DFT results

wurtzite AlN (space group P63mc); BLYP (remark: the highest polar mode's); TO phonon frequency at Γ: 635 cm^-1 [measured: zone-centre TO phonon 673 cm⁻¹ (single crystal, 298 K, E1, Raman spectroscopy)]
cubic Laves phase TmPt2; DFT (PBE) (remark: 4f moments left out); magnetization M: 0.00 μB per atom
Bi12GeO20 (space group I23); MS2; bulk modulus K: 61 GPa [measured: bulk modulus 63.3 GPa]
orthorhombic Re2O7 (space group P212121); optB88-vdW; lattice parameter a: 5.472 Å; lattice parameter b: 12.531 Å; c-axis lattice parameter: 15.232 Å [measured: a = 5.448, b = 12.508, c = 15.196 Å (diffraction, on the paper's own axes)]
B1 KCl; r²SCANh; calculated minimum direct band gap: 6.52 eV [measured: band gap 8.69 eV (ambient conditions)]
inverse spinel NiFe2O4 (space group Imma); PBE+D3 (remark: D3 may have made this false); isotropic shear modulus: 60.2 GPa; Young's modulus (isotropic average): 163 GPa; ν_iso: 0.352 [measured: NiFe2O4 (Fd-3m): shear modulus 73.4 GPa (polycrystal, 298 K), Young's modulus 180 GPa, Poisson's ratio 0.327 (polycrystal, 298 K)]
alpha-WB; BLYP; isotropic shear modulus: 166 GPa; Young's modulus (isotropic average): 424 GPa; ν_iso: 0.273; stiffness matrix element C11: 499 GPa; stiffness matrix element C12: 214 GPa; stiffness matrix element C13: 223 GPa [measured: WB (β, orthorhombic Bf CrB-type, Cmcm): Young's modulus 608 GPa]
NaCl-type TmAs; revPBE+D3; lattice parameter a: 5.648 Å [measured: a = 5.711 Å (diffraction)]